With PET-MAD-S 1.6+D3(BJ) (machine-learned potential), we obtain for Zn4S2SeTe in P3m1 (P3m1 order with 20% unlike pairs) a V/N of 22.1 Å³/atom. Calculations on Rb2AgMnF6 in Fm-3m with MACE-MPA-0 (machine-learned potential) yield a V/N of 17.3 Å³/atom. With SevenNet-l3i5 (machine-learned potential), we obtain for MgZnO2 in P4/mmm a V/N of 9.9 Å³/atom. Calculations on Ag2Ga2SSe3 in P3m1 with PBE+D3(BJ) yield a V/N of 24.7 Å³/atom. With PW91, we obtain for L12 Ni3Pt a V/N of 12.2 Å³/atom. With PBEsol, we obtain for Al4Zr2C5 in R-3m (-0.75% biaxial strain in the (0001) plane) a V/N of 11.8 Å³/atom. In experiments on unstrained Al4Zr2C5 (R3m), the volume is 11.86 Å³/atom (diffraction). With r²SCAN, we obtain for TaHf3N4 in R-3m (at 1.5 GPa) a V/N of 11.3 Å³/atom. Calculations on Li4AgF5 in R-3m (+1% biaxial strain in the (0001) plane) with PBE yield a V/N of 9.7 Å³/atom. With PET-MAD-S 1.6 (machine-learned potential), we obtain for NaAlNBr in R3m (at 1 GPa) a V/N of 22.3 Å³/atom. With PBE, we obtain for vacancy-ordered double perovskite potassium hexachlorotitanate(IV) a V/N of 27.9 Å³/atom. Experiment gives K2TiCl6 (Fm-3m) a volume of 26.08 Å³/atom (diffraction). With PBEsol, we obtain for GaAl3O6 in R-3 a V/N of 9.4 Å³/atom. Calculations on ZnSe (zinc monoselenide) in P4/nmm (-1.5% biaxial strain in the (001) plane) with PBE+D3(BJ) yield a V/N of 21.4 Å³/atom. Measurements on unstrained ZnSe (F-43m) find a volume of 22.55 Å³/atom (diffraction). With PW91, we obtain for cubic perovskite CaMoO3 in Pm-3m a V/N of 12.3 Å³/atom. Measurements on CaMoO3 (Pnma) find a volume of 11.84 Å³/atom (diffraction). Calculations on cubic sodium tetraselenoantimonate in I-43m with PBEsol yield a V/N of 25.4 Å³/atom. In experiments on it, the volume is 26.38 Å³/atom (diffraction). With SevenNet-l3i5 (machine-learned potential), we obtain for In3NAs2 in Immm a V/N of 20.3 Å³/atom. Calculations on IrSn2 in Fm-3m (at 3 GPa) with r²SCAN yield a V/N of 21.1 Å³/atom. As measured, IrSn2 (Fm-3m) at ambient pressure has a volume of 21.22 Å³/atom (diffraction). Calculations on SnSi3Ge4 in I-42m with PBE yield a V/N of 23.7 Å³/atom. With PET-OMAD-S+D3(BJ) (machine-learned potential), we obtain for CaCdBr4 in P2/m (+3% uniaxial strain along [001]) a V/N of 28.4 Å³/atom. With PBE, we obtain for Ta4VCN4 in Cm (-3% uniaxial strain along [001]) a V/N of 10.5 Å³/atom. With PBEsol, we obtain for MgZn3S3Te in P3m1 a V/N of 22.1 Å³/atom. Calculations on As2P5I3 in Cm with PBE+D3(BJ) yield a V/N of 26.0 Å³/atom. Calculations on HfWO4 in P2_1 (+2.4% uniaxial strain along [100]) with PBE yield a V/N of 11.2 Å³/atom. With LDA, we obtain for Zr3TiO6Se2 in Pm (at 3 GPa) a V/N of 13.9 Å³/atom. With PET-MAD-S 1.6 (machine-learned potential), we obtain for HfZrTa2O8 in Pm (-4.5% uniaxial strain along [100]) a V/N of 11.0 Å³/atom. With r2SCAN+rVV10, we obtain for FeTaSe4 in P-6m2 (no spin) a V/N of 20.3 Å³/atom. With PBEsol, we obtain for SnGePb in Imm2 a V/N of 32.4 Å³/atom. With SevenNet-l3i5 (machine-learned potential), we obtain for KNaZn2F6 in Fm-3m a V/N of 13.7 Å³/atom. With PBEsol, we obtain for B2 IrAl a V/N of 13.4 Å³/atom. Calculations on CsCl-type caesium auride (-2.4% uniaxial strain along [001]) with PBE+D4 yield a V/N of 39.7 Å³/atom. Measurements on unstrained CsAu (Pm-3m) find a volume of 38.60 Å³/atom (293 K, diffraction). Calculations on PbMg2SeTe2 in Imm2 (+1% uniaxial strain along [010]) with BLYP+D3 yield a V/N of 35.4 Å³/atom. Calculations on Mg2SiO4 (dimagnesium silicate) in P-3m1 (-3% biaxial strain in the (10-10) plane) with PBEsol yield a V/N of 10.2 Å³/atom. In the lab, unstrained Mg2SiO4 (Pnma) shows a volume of 10.31 Å³/atom (77 K, diffraction). With PET-MAD-S 1.6+D3(BJ) (machine-learned potential), we obtain for Pb2ZrTiO6 (lead zirconate titanate 50/50) in P4mm (-2.4% biaxial strain in the (110) plane) a V/N of 13.1 Å³/atom.